Calculated properties

Calculations on hexagonal Ge2Sb2Te5 (P-3m1) with optB88-vdW yield a calculated lowest direct band-gap energy E_dir of 0.480 eV. As measured, it has an optical gap of 0.5 eV (hexagonal).
With RPBE, we obtain for Mo2K3O7I (P6_3/mmc) a calculated lowest direct band-gap energy E_dir of 2.857 eV.
With PBEsol, we obtain for baddeleyite-type TiO2 (P21/c) (-0.5% biaxial strain in the (010) plane) a calculated lowest direct band-gap energy E_dir of 2.249 eV. When unstrained TiO2 (anatase, I41/amd) is measured, the smallest direct gap is 3.5 eV.
Calculations on Y2MgSe4 (P-6m2) with PBE yield a calculated lowest direct band-gap energy E_dir of 1.637 eV.
Calculations on Te (P3121) with HSE06 yield a calculated lowest direct band-gap energy E_dir of 0.578 eV. Measurements on Te (P3121) find a band gap of 0.33 eV (hexagonal).
Calculations on SeS2 (C2) with HSE06@PBE yield a calculated lowest direct band-gap energy E_dir of 2.382 eV.
Calculations on ilmenite NbLiO3 with HSE06@PBE yield a calculated lowest direct band-gap energy E_dir of 5.903 eV. In experiments on NbLiO3 (R3c), the smallest direct gap is 4.12 eV (optical absorption).
With HSE06@PBE, we obtain for alpha-quartz BeF2 (P3_121) (-0.75% biaxial strain in the (0001) plane) a calculated lowest direct band-gap energy E_dir of 10.90 eV.